Calculated properties

TaS2 (R-3m), sheet, 4 layers by vdW-DF2 -> calculated VBM–CBM gap 0.00 eV
cubic Cs2O (Fm-3m, #225) by PBEsol -> calculated VBM–CBM gap 1.80 eV [lab value: Cs2O (R-3m): band gap 2.0 eV (n-type)]
Bi2Te2Se (R3m), sheet, 1 layer by HSE06@PBE -> calculated VBM–CBM gap 1.58 eV [lab value: bulk Bi2Te2Se (R-3m): band gap 0.3 eV]
hexagonal GaP, (11-20) facet, d_slab = 5.7 Å by HSE06@PBE -> calculated VBM–CBM gap 1.75 eV [lab value: GaP (P63mc): band gap 2.19 eV (nanostructure, film, 10 K, photoluminescence excitation)]
3R-NbS2 by LDA (VWN) -> calculated VBM–CBM gap 0.00 eV [lab value: NbS2 (2H, P63/mmc): band gap 0 eV (a metal, no gap)]
tetragonal Pb3SSeTe (I4mm, #107), (1 0 0) facet, d_slab = 4.4 Å by HSE06 -> calculated VBM–CBM gap 1.93 eV
tetragonal PbSnBa2O6 (I4/m, #87) by PBE0@PBE -> calculated VBM–CBM gap 1.87 eV
trigonal MgBaNa2N2O8 (P-3, #147) by r²SCAN+rVV10 -> calculated VBM–CBM gap 4.98 eV
α-B (R-3m, #166), (0001) facet, d_slab = 8.3 Å by PBEsol -> calculated VBM–CBM gap 0.00 eV [lab value: bulk B (β, R-3m): band gap 1.5 eV (300 K)]
trigonal Cd2SrAs2 (P-3m1, #164), (0001) facet, d_slab = 22.0 Å by PBEsol -> calculated VBM–CBM gap 0.21 eV
tetragonal CuSe (P4/nmm, #129), two-dimensional structure, 4 monolayers by LDA -> calculated VBM–CBM gap 0.00 eV
trigonal GaInSeTe (P3m1, #156), two-dimensional structure, 4 monolayers by HSE06@PBE -> calculated VBM–CBM gap 0.84 eV
trigonal Sn3HfS8 (P-3m1, #164) by LDA -> calculated VBM–CBM gap 0.59 eV
ScAlO3 (R32) by HSEsol -> calculated VBM–CBM gap 6.34 eV
rhombohedral Pb2SSe (R-3m, #166), (11-20) facet, d_slab = 4.3 Å by HSE06 -> calculated VBM–CBM gap 2.32 eV [lab value: bulk PbS0.5Se0.5 (alloy, Fm-3m): band gap 0.33 eV (300 K)]
monoclinic YCBr (C2/m, #12) by LDA -> calculated VBM–CBM gap 0.00 eV [lab value: band gap 0 eV (a metal, no gap)]